Calculated properties

BEEF-vdW gives Br2 Ga1 I1 in P-1, triclinic (at 6 gigapascals) a cell volume per atom of 28.5 Å³/atom.
DFT (PBEsol) gives Br2 I4 Na1 Rb2 Rh1 in C2/m, monoclinic a cell volume per atom of 37.2 Å³/atom.
DFT-LDA gives BaO in F-43m a cell volume per atom of 24.7 Å³/atom.
DFT (PBEsol) predicts that S1 Sn1 Te1 in I2$_{1}$2$_{1}$2$_{1}$, orthorhombic (uniaxial strain ε = -3% along [100]) has a cell volume per atom of 32.4 Å³/atom.
AM05 gives In4 Sn1 in C2/m, monoclinic (+0.75% (001) biaxial strain) a cell volume per atom of 26.2 Å³/atom.
hybrid DFT (HSE06) predicts that As1 Ca1 Cu1 in P6$_{3}$/mmc, hexagonal has a cell volume per atom of 20.1 Å³/atom.
As measured, SbSBr (Pnma) has a volume of 26.18 Å³/atom (diffraction). HSE06+D3(BJ) gives antimony sulfobromide (SbSBr) in C2/m, monoclinic a cell volume per atom of 25.5 Å³/atom.
PET-OMAD-S (machine-learned potential) gives Cd3 Mg1 Te4 in R3m, rhombohedral a cell volume per atom of 34.0 Å³/atom.